Task: estimate the DFT-PBE result for Na₃YCl₆ (11-20) (R-3) (film 10.5 angstroms in thickness).
Answer: CBM depth below vacuum 2.64 eV

Task: estimate the HSE06@PBE result for a (110) film of Y2Si2O7 (about 11 Å thick, with S for the outermost O).
Answer: CBM depth below vacuum 2.07 eV

Q: What does LAK give for ordered InAs₀.₄Sb₀.₆ (1 0 0) (I-4m2) (film 6.9 angstroms in thickness)?
A: The CBM depth below vacuum is 4.27 eV.

Task: estimate the optB88-vdW result for the (010) surface of Si2GeC (Cm) (6.9 Å film).
Answer: CBM depth below vacuum 4.32 eV

Task: estimate the DFT-PBEsol result for the (100) surface of MgTaNbO6 (P-421m) (9.5 Å film).
Answer: CBM depth below vacuum 5.12 eV

Task: estimate the LAK result for the (100) surface of γ-P3N5 (Imm2) (3.9 Å film).
Answer: CBM depth below vacuum 4.96 eV

Q: What does DFT-PBEsol give for BaMoS₄ (0 0 1) (I4₁/a) (film 4.1 angstroms in thickness)?
A: The CBM depth below vacuum is 4.19 eV.

Task: estimate the hybrid DFT (HSE06) result for an ultrathin sheet of r-BN (R3m) (thickness of 3 layers) (remark: doubtful).
Answer: CBM depth below vacuum 0.83 eV
When BN (cubic, F-43m) is measured, the electron affinity is -0.3 eV.

Task: estimate the DFT (r2SCAN) result for hexagonal Na₃Sb (0001) (film 9.5 angstroms in thickness).
Answer: CBM depth below vacuum 1.84 eV
When Na3Sb (P63/mmc) is measured, the electron affinity is 2.1 eV.

Task: estimate the DFT-PBE result for HfTi₂Si₃C₆ (0 1 0) (Cm) (film 9.7 angstroms in thickness).
Answer: CBM depth below vacuum 3.63 eV

Task: estimate the hybrid DFT (HSE06) result for SnGeSi (0 1 0) (Cm) (8.3 Å thick hydrogen-passivated film).
Answer: CBM depth below vacuum 3.11 eV

Q: What does DFT-PBEsol give for ordered In₀.₅Ga₀.₅P₀.₅As₀.₅ (11-20) (P3m1) (film 4.1 angstroms in thickness)?
A: The CBM depth below vacuum is 3.84 eV.

Task: estimate the SCAN result for a neutral vacancy on the H sublattice (V(H)) in a sheet of LiOH (simulation box of 24 atoms) (remark: doubtful).
Answer: CBM depth below vacuum 3.68 eV

Task: estimate the DFT-PBE result for zinc-blende CdO (1 1 0) (film 10.9 angstroms in thickness).
Answer: CBM depth below vacuum 5.23 eV

Q: What does HSE06@PBE give for the (100) surface of HfO2 (P42/nmc) (7.1 Å film)?
A: The CBM depth below vacuum is 1.45 eV.
When HfO2 (phase not stated) is measured, the electron affinity is 2.5 eV.

Task: estimate the HSE06@PBE result for the (0001) surface of SnO2 (P3121) (6.4 Å film).
Answer: CBM depth below vacuum 6.48 eV
In the lab, SnO2 (P42/mnm) shows an electron affinity of 4.9 eV.

Q: What does revPBE give for an ultrathin sheet of AlIn₄GaTe₃Se₃ (remark: doubtful)?
A: The CBM depth below vacuum is 3.56 eV.

Task: estimate the DFT (r2SCAN) result for CaF₂ (1 1 1) (Fm-3m) (film 15.7 angstroms in thickness).
Answer: CBM depth below vacuum 0.87 eV

Task: estimate the PBE0@PBE result for a sheet of HfSSe (P-3m1) (2 layers) (remark: doubtful).
Answer: CBM depth below vacuum 4.36 eV

Task: estimate the HSE06@PBE result for InAlO₃ (10-10) (P6₃/mmc) (film 11.3 angstroms in thickness).
Answer: CBM depth below vacuum 3.89 eV

Task: estimate the HSE06@PBE result for B1 CsCl (0 0 1) (film 3.4 angstroms in thickness).
Answer: CBM depth below vacuum 1.04 eV

Task: estimate the PW91 result for the (100) surface of Bi2O2Se (I4/mmm) (3.9 Å film).
Answer: CBM depth below vacuum 3.41 eV

Q: What does LAK give for a neutral As-on-Se antisite defect (As(Se)) (site 1 of 2) in a sheet of As₂Se₃ (simulation box of 30 atoms)?
A: The CBM depth below vacuum is 4.39 eV.

Task: estimate the revPBE+D3(BJ) result for CdTe (1 1 0) (film 7.0 angstroms in thickness).
Answer: CBM depth below vacuum 3.65 eV
Experimentally, CdTe (zinc blende, F-43m) has an electron affinity of 4.28 eV (300 K).

Task: estimate the optB88-vdW result for a sheet of SnSSe (P3m1) (2 layers) (remark: doubtful).
Answer: CBM depth below vacuum 5.44 eV

Task: estimate the DFT-PBE result for M'-YTaO₄ (0 1 0) (film 16.6 angstroms in thickness).
Answer: CBM depth below vacuum 3.48 eV

Task: estimate the DFT (r2SCAN) result for MgLiBi (1 1 0) (F-43m) (film 4.6 angstroms in thickness) (remark: doubtful: the cells may differ in a second way, such as a distortion that only some of them made, so their differences needn't come from the stated change).
Answer: CBM depth below vacuum 2.94 eV

Task: estimate the DFT (LDA) result for ordered Mg₀.₅Zn₀.₅O (11-20) (P-6m2) (film 5.3 angstroms in thickness).
Answer: CBM depth below vacuum 3.34 eV

Q: What does PBE+D4 give for an ultrathin sheet of P₂Se₃ (P2₁/c) (layer number N = 1)?
A: The CBM depth below vacuum is 3.63 eV.

Q: What does DFT-PBE give for wurtzite BeO (10-10) (P6₃mc) (film 4.7 angstroms in thickness)?
A: The CBM depth below vacuum is 1.42 eV.
Experimentally, BeO (P63mc) has an electron affinity of 1.5 eV.

Q: What does HSEsol give for MgZn₂O₃ (11-20) (P3m1) (film 4.9 angstroms in thickness)?
A: The CBM depth below vacuum is 3.28 eV.

Q: What does HSE06@PBE give for the (11-20) surface plane of greenockite (CdS) (film 8.3 angstroms in thickness)?
A: The CBM depth below vacuum is 4.04 eV.
Experimentally, CdS (P63mc) has an electron affinity of 4.8 eV (single crystal, photoemission).